Computed values

Experiment gives ReW3 (A15, Pm-3n) a band gap of 0 eV (a metal, no gap). PW91 gives ReW3 (space group P2/m) a computed energy band gap of 0.00 eV.
PET-MAD-S 1.6 (machine-learned potential) predicts that PtPdGeSi (space group Pm) ((1,1) superlattice) has an E_f of -0.52 eV per atom.
MACE-MPA-0 (machine-learned potential) predicts that ordered Ge0.5Si0.5O2 (space group I4_1md) has a cell volume per atom of 8.9 Å3/atom.
Experimentally, GeSe0.5S0.5 (alloy, Pnma) has a band gap of 1.28 eV (optical absorption). HSE06 predicts that ordered GeSe0.5S0.5 (space group Pmc2_1) has a computed energy band gap of 1.48 eV.
PBE predicts that IrPd (space group P-3m1) ((2,2) superlattice) has an E_f of 0.08 eV per atom.
PBE predicts that NbZrCN (space group P4/mmm) ((1,1) superlattice) has a cell volume per atom of 11.7 Å3/atom.
r2SCAN gives Zn3Mg3S2Se4 (space group Pmn2_1) ((2,2) superlattice) a crystal density of 3.865 g/cm^3, an average nearest-neighbor distance ⟨d_NN⟩ of 2.430 Å, a unit-cell edge length a of 4.034 Å, a b-axis length of 8.099 Å, a unit-cell parameter c of 17.07 Å and a mean Zn–neighbor distance (4 nearest neighbors) of 2.429 Å.
PBEsol gives MnCoAs2P2 (space group P2/m) (1 + 1 superlattice) a DOS within ~0.4 eV of E_F of 0.422 states/eV per atom, a spin polarization P close to the Fermi level of -39.13 % and a largest on-site spin moment of 0.580 μ_B.
r2SCAN predicts that a sheet of ScBiSe2Te (remark: doubtful) has a valence band maximum below the vacuum level of 6.55 eV.
SevenNet-0 (machine-learned potential) gives WSiGe (space group P4/mmm) ((1,1) superlattice) a cell volume per atom of 14.6 Å3/atom.
PBE predicts that InTlCu2S4 (space group I-4) has a cell volume per atom of 22.5 Å3/atom.
PBEsol predicts that ZrHfCN (space group Pm) ((2,2) superlattice) has a crystal density of 10.18 g/cm^3, an average nearest-neighbor distance ⟨d_NN⟩ of 2.263 Å, a unit-cell edge length a of 5.628 Å, a b-axis length of 3.246 Å, a unit-cell parameter c of 10.73 Å and a ∠(a, c) of the conventional cell of 100.1 deg.
PBEsol predicts that HgZnSeTe (space group Pmm2) has a crystal density of 6.956 g/cm^3, an average nearest-neighbor distance ⟨d_NN⟩ of 2.567 Å, a unit-cell edge length a of 4.269 Å, a b-axis length of 4.321 Å, a unit-cell parameter c of 6.116 Å and a mean Hg–neighbor distance (4 nearest neighbors) of 2.727 Å.
GFN1-xTB (tight binding) predicts that ordered AlP0.5As0.25Sb0.25 (space group Cm) has a cell volume per atom of 22.2 Å3/atom.
PBEsol gives NbRbO3 (space group P4mm) (remark: doubtful: it includes the strain energy of another functional's geometry) an E_f of -2.63 eV per atom.
WC predicts that FeMnPb4Se4Te2 (space group P3m1) ((2,2) superlattice) (remark: doubtful: it includes the strain energy of another functional's geometry) has an E_f of -0.29 eV per atom.
PET-OMat-S+D3(BJ) (machine-learned potential) gives a 2D slab of PtS2 (bilayer, 0° twist, S atop Pt) a bilayer binding energy of 0.432 J/m^2.
In experiments on TiSrO3 (Pm-3m), the volume is 11.91 Å³/atom (diffraction). PBE gives TiSrO3 (space group P4mm) a cell volume per atom of 12.3 Å3/atom.
PBEsol predicts that ordered GaP0.25As0.25Sb0.5 (space group Cm) has a DOS within ~0.4 eV of E_F of 0.055 states/eV per atom.
PBE+D3(BJ) gives MoReW2Se8 (space group P-6m2) ((1,1) superlattice) a computed energy band gap of 0.00 eV.
PBE+D3 predicts that a 2D slab of BeSiCS (two monolayers stacked with a 180° twist, sulfur above sulfur) (remark: doubtful) has a work function Φ of 4.90 eV.
PET-OMAD-S (machine-learned potential) gives PbSnCSi (space group Pmm2) ((3,3) superlattice) a cell volume per atom of 22.2 Å3/atom.
LDA gives Ni2RuPdGe2Si2 (space group Pm) ((2,2) superlattice) a cell volume per atom of 13.2 Å3/atom.
PBEsol gives GaBP2O8 (space group P-4) ((1,1) superlattice) a one-third of the trace of the high-frequency dielectric tensor of 2.589, a polarization-averaged long-wavelength refractive index of 1.609 and a birefringence Δn (n_e − n_o) of 0.037.
PBE0@PBE gives ordered KCl0.5Br0.5 (space group R-3m) a computed energy band gap of 6.85 eV.
rVV10 gives a 2D slab of WSeTe (180°-twisted bilayer, Se-on-Te stacking) (remark: doubtful) a valence band maximum below the vacuum level of 4.16 eV.
PBEsol predicts that MnPb2Se2Te (space group P3m1) has a net magnetization of 0.83 Bohr magnetons per atom.
PBE predicts that CoPd (space group P-3m1) (3 + 3 superlattice) has a crystal density of 10.32 g/cm^3, an average nearest-neighbor distance ⟨d_NN⟩ of 2.558 Å, a unit-cell edge length a of 2.673 Å, a unit-cell parameter c of 12.89 Å, a mean Pd–neighbor distance (12 nearest neighbors) of 2.722 Å and a mean Co–neighbor distance (12 nearest neighbors) of 2.599 Å.
PBE+D3(BJ) predicts that a 2D slab of Bi2SSe2 (bilayer, 0° twist, Se atop Bi) has a computed energy band gap of 0.64 eV.
PBE+D3(BJ) gives MoWSe3Te (space group P3m1) (2 + 2 superlattice) a crystal density of 8.561 g/cm^3, an average nearest-neighbor distance ⟨d_NN⟩ of 2.566 Å, a unit-cell edge length a of 3.332 Å, a unit-cell parameter c of 25.99 Å, a mean W–neighbor distance (6 nearest neighbors) of 2.585 Å and a mean Mo–neighbor distance (6 nearest neighbors) of 2.577 Å.
PBE predicts that ordered TaNbCTe0.5S0.5 (space group Pmm2) ((3,3) superlattice) has an E_f of -0.28 eV per atom.
PBE gives h-ScN a hole effective mass m_h* harmonically averaged over directions of 0.341 m_e.